Computed values

tetragonal Ga2AlAs3 (I-4m2) was studied in PET-OMat-S (machine-learned potential), where its cell volume per atom equals 23.7 A^3/atom.
Within PBE, monoclinic Y4Ga3BN8 (Pm) is found to have a cell volume per atom of 14.9 A^3/atom.
Within PBE, rhombohedral CoAuIn4 (R-3m) (ε_biax = -1.2% in the (10-10) plane) is found to have a cell volume per atom of 22.0 A^3/atom.
Li2NiH4 (I4/mmm) was studied in r2SCAN, where its cell volume per atom equals 8.4 A^3/atom.
orthorhombic HfTi3Si8 (C222) (ε_biax = -1% in the (001) plane) was studied in PBEsol, where its cell volume per atom equals 14.1 A^3/atom.
monoclinic Al2PAs (Cm) was studied in GFN1-xTB (tight binding), where its cell volume per atom equals 21.4 A^3/atom.
monoclinic In3AlN4 (Cm) (ε_biax = -0.75% in the (001) plane) was studied in r2SCAN, where its cell volume per atom equals 14.1 A^3/atom.
monoclinic InGa4AlP6 (Cm) (ε_biax = +1% in the (100) plane) was studied in GFN1-xTB (tight binding), where its cell volume per atom equals 23.0 A^3/atom.
Sn3Ge3N8 (R3) was studied in r2SCAN+rVV10, where its cell volume per atom equals 13.0 A^3/atom.
orthorhombic HfFeSb3 (Pbcm) was studied in PBE, where its cell volume per atom equals 21.0 A^3/atom.
Within AM05, monoclinic Cd4SSe3 (Cm) (uniaxial [010] strain of +2%) is found to have a cell volume per atom of 27.9 A^3/atom.
monoclinic NaLi2Sc3N3Cl3 (Cm) (ε_biax = -1.2% in the (010) plane) was studied in r2SCAN+rVV10, where its cell volume per atom equals 14.5 A^3/atom.
Within PBEsol, Cs2LiSbI6 (Fm-3m) (at 6 GPa) is found to have a cell volume per atom of 33.2 A^3/atom.
Within MACE-MPA-0 (machine-learned potential), monoclinic Sn2Si3O10 (C2) is found to have a cell volume per atom of 26.5 A^3/atom.
Within EAM (force field), monoclinic Fe3CoPt3 (Cm) is found to have a cell volume per atom of 12.4 A^3/atom.
monoclinic Sr2Mn2CuO5 (C2/m) was studied in PBE+U, where its cell volume per atom equals 13.7 A^3/atom.
Within PET-OMAD-S (machine-learned potential), tetragonal Hf2SnSiO8 (I-4m2) is found to have a cell volume per atom of 11.8 A^3/atom.
Within PET-OMAD-S (machine-learned potential), orthorhombic zirconium orthogermanate (ZrGeO4) (Cmmm) is found to have a cell volume per atom of 11.1 A^3/atom. Measurements on ZrGeO4 (I41/a) find a volume of 10.41 Å³/atom (diffraction).
Within r2SCAN, Sn5Si3 (P-43m) is found to have a cell volume per atom of 29.1 A^3/atom.
LiLaRu2O6 (P4/mmm) (at 5 GPa) was studied in PBE, where its cell volume per atom equals 11.8 A^3/atom.
Within SevenNet-l3i5 (machine-learned potential), orthorhombic SnPbZrNbO6 (Imm2) (uniaxial [100] strain of +3%) is found to have a cell volume per atom of 14.7 A^3/atom.
Cu (Fm-3m) was studied in SCAN, where its cell volume per atom equals 11.4 A^3/atom. Measurements on it find a volume of 11.58 Å³/atom (diffraction).
Within PBEsol, TiO2 (Fd-3m) is found to have a cell volume per atom of 24.2 A^3/atom. In experiments on TiO2 (P42/mnm), the volume is 10.41 Å³/atom (diffraction).
Within PET-OMat-S (machine-learned potential), chalcopyrite zinc germanium diarsenide (I-42d) (uniaxial [001] strain of +1.5%) is found to have a cell volume per atom of 23.7 A^3/atom. As measured, unstrained ZnGeAs2 (I-42d) has a volume of 22.40 Å³/atom (diffraction).
Cu3Ni5 (I4/mmm) was studied in PBE, where its cell volume per atom equals 11.2 A^3/atom.
Within PET-OMat-S (machine-learned potential), thortveitite-type magnesium diarsenate (ε_biax = +1.5% in the (010) plane) is found to have a cell volume per atom of 12.5 A^3/atom. In experiments on unstrained Mg2As2O7 (C2/m), the volume is 11.77 Å³/atom (diffraction).
monoclinic ZrNb7 (P2/m) was studied in ADP (force field), where its cell volume per atom equals 18.3 A^3/atom.
Within PBEsol, rhombohedral W3Ru8Al (R3m) is found to have a cell volume per atom of 14.6 A^3/atom.
Within PBEsol, Co6PtNi (P4/mmm) is found to have a cell volume per atom of 11.0 A^3/atom.
hexagonal Nb2CrCo3 (P63/mmc) was studied in PBEsol, where its cell volume per atom equals 12.5 A^3/atom.
monoclinic MgZnAl4O8 (Cm) (ε_biax = -1.5% in the (001) plane) was studied in PBE, where its cell volume per atom equals 9.9 A^3/atom.
Within PBEsol, monoclinic InSc3O6 (Cm) (ε_biax = +3.6% in the (010) plane) is found to have a cell volume per atom of 12.9 A^3/atom.